Computed values

Formula & Space group & Case & Theory & Remark & Result & measured \\
\hline
MnCo$_{2}$Al$_{3}$ & P4/mmm, no. 123 & - & DFT-PBEsol & - & local orbital moment on the most magnetic species 0.034 μB; polycrystalline Poisson's ratio ν (Hill average) 0.244; polycrystalline P-wave velocity 7.266 km s⁻¹; transverse sound velocity v$_{t}$ of the polycrystalline aggregate 4.230 km s⁻¹; θ$_{D}$ from elastic constants 616.3 K & - \\
Ca$_{2}$PdAu$_{3}$Cd$_{2}$ & P3m1, no. 156 & at the lattice parameters of Ca$_{2}$PdAu$_{3}$In$_{2}$ & optB88-vdW & - & DOS near E$_{F}$ (about ±0.2 eV) 0.368 states/eV per atom & - \\
CaNiSi$_{2}$ & Cmmm, no. 65 & - & HISS & - & DOS near E$_{F}$ (about ±0.2 eV) 0.255 states/eV per atom; G$_{H}$ 75.09 GPa; Hill-averaged Young's modulus 182.3 GPa; energy relative to the Cmcm phase 11.85 meV per atom; polycrystalline Poisson's ratio ν (Hill average) 0.214; polycrystalline P-wave velocity 7.269 km s⁻¹ & - \\
Mn$_{2}$FePtNi$_{2}$ & P4mm, no. 99 & - & MACE-MPA-0 (machine-learned potential) & - & formation energy -0.10 eV/atom & - \\
MgZn$_{2}$SSe$_{2}$ & Cmc2$_{1}$, no. 36 & - & DFT (LDA) & doubtful: it includes the strain energy of another functional's geometry & formation energy -0.93 eV/atom & - \\
PdNiInSn & P4mm, no. 99 & -3.6% [001] uniaxial strain & vdW-DF2 & - & DOS near E$_{F}$ (about ±0.2 eV) 0.463 states/eV per atom; Fermi velocity averaged over the Fermi surface 6.253 10⁵ m/s & - \\
KHCl$_{2}$ & R$\bar{3}$m, no. 166 & - & DFT-PBEsol & - & K$_{0}$ 12 GPa & - \\
ordered PtTiMo$_{0.5}$W$_{0.5}$S$_{6}$ & C2, no. 5 & - & r2SCAN+rVV10 & - & DOS near E$_{F}$ (about ±0.4 eV) 0.371 states/eV per atom; spin polarization near the Fermi level -10.25 %; highest spin moment of any atom 1.579 μB & - \\
ordered Sn$_{1.25}$Si$_{0.75}$Pb & P3m1, no. 156 & - & BEEF-vdW & - & DOS near E$_{F}$ (about ±0.4 eV) 0.240 states/eV per atom & - \\
Pt3 S1 Se4 Te1 & P3m1 & - & vdW-DF-C09 & doubtful: it includes the strain energy of another functional's geometry & formation energy -0.29 eV/atom & - \\
NaLiZnS2 & P3m1 & -0.75% biaxial strain in the (0001) plane & HSE12 & - & calculated lowest direct band-gap energy E$_{dir}$ 3.460 eV; hole conductivity effective mass (directional harmonic mean) 0.754 mₑ & unstrained NaLiZnS2 (alloy, P-3m1): band gap = 3.41 eV (UV-Vis transmission) \\
CoPt$_{7}$ & Fm$\bar{3}$m, no. 225 & (001) plane strained biaxially by -2% & HISS & - & DOS near E$_{F}$ (about ±0.2 eV) 0.434 states/eV per atom; spin polarization near the Fermi level -23.74 %; highest spin moment of any atom 2.547 μB & - \\
Re2GaC & C2/m & - & DFT (LDA) & - & DOS near E$_{F}$ (about ±0.2 eV) 0.545 states/eV per atom & - \\
InAl3BAs5 & R3m & - & PET-MAD-S 1.6 (machine-learned potential) & - & formation energy -0.30 eV/atom & - \\
Heusler NbCo$_{2}$Al & - & - & DFT-PBEsol & - & formation energy -0.41 eV/atom & - \\
Ti3Pt4Bi4 & I-42m & +1% biaxial strain in the (100) plane & PET-OMAD-S (machine-learned potential) & - & mean atomic volume 22.7 Å³/atom & - \\